Computed values

HSE06 run on AgF6KTi (#149), in the KAgZrF6 lattice finished: computed smallest valence-to-conduction band gap at the same k-point = 4.832 eV
QSGW run on zincblende MgTe, in the MnTe lattice finished: computed smallest valence-to-conduction band gap at the same k-point = 4.666 eV [measured: unstrained MgTe (F-43m): band gap = 3.5 eV (quoted in the Experimental column of Table 1)]
mTASK run on AlBiBrS4Sb (#8), -2.4% (001) biaxial strain finished: computed smallest valence-to-conduction band gap at the same k-point = 2.787 eV
HSE06 run on CdZn6S7 (R3m) finished: computed smallest valence-to-conduction band gap at the same k-point = 2.843 eV
vdW-DF-C09 run on MoS6W2 (#8), -1.2% (001) biaxial strain finished: computed smallest valence-to-conduction band gap at the same k-point = 1.498 eV
HSE06 run on ClITl2 (#38), -1% (001) biaxial strain finished: computed smallest valence-to-conduction band gap at the same k-point = 2.345 eV
SCAN0 run on Bi2NaO6Sc (#146) finished: computed smallest valence-to-conduction band gap at the same k-point = 2.673 eV
GAM run on AuBr3Rb4 (#65), in the Cs4AuBr3 lattice finished: computed smallest valence-to-conduction band gap at the same k-point = 2.928 eV
HISS run on GeO9Sr3Ti2 (#164) finished: computed smallest valence-to-conduction band gap at the same k-point = 4.910 eV
DD-RSH-CAM run on AsCaIMg (#166) finished: computed smallest valence-to-conduction band gap at the same k-point = 4.004 eV
HSE06+D3 run on Bi2Se2IBr (Pm), +2.4% uniaxial strain along [001], other dimensions held finished: computed smallest valence-to-conduction band gap at the same k-point = 2.276 eV, elastic strain energy = 2.346 meV per atom, uniaxial stress (+ tensile, − compressive) = 0.856 GPa
r2SCAN+D3(BJ) run on beta-V2O5 (P21/m), +1.2% biaxial strain in the (001) plane finished: computed smallest valence-to-conduction band gap at the same k-point = 2.103 eV [measured: unstrained V2O5 (Pmmn): smallest direct gap = 2.3 eV (powder, diffuse reflectance)]